Simulation summary

hexagonal chromium disilicide; HSE; calculated band gap 1.39 eV [measured: band gap 0.4 eV (hexagonal C40, quoted from earlier experiments)]
ordered Sn₀.₂Si₀.₈C (I4̄); DFT-LDA; calculated smallest direct gap 2.123 eV
TiFe₂CaO₆ (R3); MACE-MPA-0 (machine-learned potential) (remark: without LO-TO splitting); top optical phonon 603 cm⁻¹
lead(II) oxide (PbO), 2D form; GGA-PBEsol; electron affinity 2.08 eV
sinoite (disilicon dinitride oxide), uniaxial strain ε = -2% along [100]; r2SCAN+rVV10; calculated smallest direct gap 5.676 eV
ReMoS₃Se (P3m1), +3% biaxial strain parallel to (0001); DFT-LDA; calculated band gap 0.00 eV
SnSi₅C₆ (Pm), +1.5% biaxial strain in (001), no Poisson relaxation; GGA-PBEsol; mean electron mass 0.30 electron masses
body-centered cubic tungsten; CHGNet 0.3.0 (machine-learned potential); volume 16.2 Å³ per atom [measured: volume 15.85 Å³/atom (298 K, diffraction)]
moganite (silica) (C2/c); HSE06@PBE; calculated band gap 7.59 eV [measured: SiO2 (phase not stated): band gap 9.0 eV (indirect)]
SnGeSi₄O₁₂ (C2); GGA-PBEsol; lattice constant a 8.880 Å; lattice constant b 4.904 Å; lattice constant c 11.23 Å; density 3.366 g/cm³; mean distance to the nearest neighbour 1.652 Å; β of the conventional cell 90.57 °
GaScBN₃ (Cm); MACE-MPA-0 (machine-learned potential) (remark: without LO-TO splitting); top optical phonon 797 cm⁻¹
cubic strontium stannate (Pm3̄m); GGA-PBE; Poisson's ratio (Hill average) 0.243; longitudinal speed of sound in a polycrystal 6.526 km/s; transverse speed of sound in a polycrystal 3.800 km/s; elastic Debye temperature 521.9 K
Pd₅Co₂Fe₃ (C2/m), +1.6% biaxial strain parallel to (100); SevenNet-l3i5 (machine-learned potential); volume 13.9 Å³ per atom
BiCuAu (P4/nmm); GGA-PBE; density of states within about 0.2 eV of the Fermi level 0.365 states/eV per atom
scandium aluminate (ScAlO₃) (R3c), under 2 GPa; GGA-PBEsol; change in volume -1.073 %
ThOs2Ge2 (I4/mmm); r2SCAN+rVV10; density of states within about 0.2 eV of the Fermi level 0.486 states/eV per atom
ordered SnS₀.₂₅Se₀.₇₅ (P4/mmm); PET-OMAD-S (machine-learned potential); energy of formation -0.44 eV per atom
ordered Ge₀.₁₂₅Si₀.₈₇₅ (Pm), +4.5% shear deformation between [010] and [100]; GFN1-xTB (tight binding); lowest optical phonon at the zone centre (negative if imaginary) 73.80 cm⁻¹
VTiHf₂O₈ (Cm), uniaxial strain ε = -2.25% along [001]; r²SCAN (remark: doubtful); mean electron mass 4.02 electron masses
GeC₂O₆ (C2); MACE-MPA-0+D3(BJ) (machine-learned potential); volume 9.4 Å³ per atom
MnCdCl₄, 2D form, biaxial strain ε_∥ = +3.6%; r²SCAN; net moment 0.83 μB per atom
mercury(II) phosphide (Hg₃P₂) (Pn3̄m); DFT-LDA (remark: without LO-TO splitting); top optical phonon 231 cm⁻¹
hexagonal close-packed tantalum; revPBE; density of states within about 0.2 eV of the Fermi level 1.229 states/eV per atom; mean Fermi velocity 5.154 10⁵ m/s
GaSBr, 2D form; r²SCAN; ionization potential 6.54 eV
Bi₆Te₅Se (P3m1); PET-OMAD-S+D3(BJ) (machine-learned potential) (remark: without LO-TO splitting); top optical phonon 153 cm⁻¹
FeGeSi (Cmmm), -3% biaxial strain in (001), no Poisson relaxation; GGA-PBEsol (remark: doubtful); energy relative to the unstrained cell 34.97 meV/atom
Ga7P4Sb3 (Cm), Cm order with 33% unlike pairs; PBE+D4 (remark: doubtful: it includes the strain energy of another functional's geometry); energy relative to the Cm order with 52% unlike pairs 2.282 meV/atom
Pt₃CoSi₄ (Pm), +1.5% biaxial strain parallel to (001); DFT-LDA; density of states within about 0.2 eV of the Fermi level 0.278 states/eV per atom
In₂SbBr (P6̄m2); rev-vdW-DF2; volume 34.0 Å³ per atom
W₂ScCuO₈ (P2); LAK (remark: doubtful); mean electron mass 2.61 electron masses
FeCrAs₂ (P3̄m1); MACE-MPA-0 (machine-learned potential) (remark: doubtful: it relaxed to a cell whose proportions differ from the given one's by over 8%); elastic constant C44 119.7 GPa; Poisson's ratio (Hill average) 0.278; longitudinal speed of sound in a polycrystal 4.611 km/s; transverse speed of sound in a polycrystal 2.556 km/s; elastic Debye temperature 343.2 K
Bi₆SSe₄Te₄, 2D form; WC (remark: doubtful: it includes the strain energy of another functional's geometry); energy of formation -0.28 eV per atom